## Li2MgHgF6 (R3)
DFT-r2SCAN results
volume: 11 Å³ per atom

## CaNiC2 (Amm2)
SG4 results
volume: 12 Å³ per atom

## GaAl2Sb3 (I-4m2)
sX-LDA results
volume: 28 Å³ per atom

## Ti2CAs (R-3m)
DFT-r2SCAN results
volume: 13 Å³ per atom

## zincblende CdSe, [111] axis strained uniaxially by -1.6%
DFT-PBEsol results
volume: 28 Å³ per atom
expt.: unstrained CdSe (P63mc): volume 28.05 Å³/atom (diffraction)

## PtRh3 (Pmm2)
DFT-HSE06 results
volume: 14 Å³ per atom

## Bi3S3O2 (I4/mmm), [100] axis strained uniaxially by -1.5%
rVV10 results
volume: 21 Å³ per atom
expt.: unstrained Bi3S3O2 (I4/mmm): volume 20.31 Å³/atom (diffraction)

## Nb4W (I4/m), +0.75% (001) biaxial strain
rev-vdW-DF2 results
volume: 17 Å³ per atom

## MgSiO3 post-perovskite
revPBE0 results
volume: 8 Å³ per atom
expt.: MgSiO3 (Pbca): volume 10.39 Å³/atom (diffraction)

## Mg2ScPd3 (P4/mmm), [110] axis strained uniaxially by +3%
PET-OMAD-S (machine-learned potential) results
volume: 16 Å³ per atom

## TiNbWAl (P4mm), at 7.5 GPa
DFT-r2SCAN results
volume: 16 Å³ per atom

## Ba2NiLi (R3m)
PET-OMat-S (machine-learned potential) results
volume: 37 Å³ per atom

## ordered Ba0.8Ca0.2O (I4/m)
DFT-PBEsol results
volume: 19 Å³ per atom

## SrIr2B2 (Fddd)
MACE-MPA-0 (machine-learned potential) results
volume: 16 Å³ per atom
expt.: volume 15.19 Å³/atom (diffraction)

## Hf4CB3 (P4/mmm)
DFT-r2SCAN results
volume: 14 Å³ per atom

## ordered Ge0.5Si0.5C (R3m)
PET-OMat-S (machine-learned potential) results
volume: 12 Å³ per atom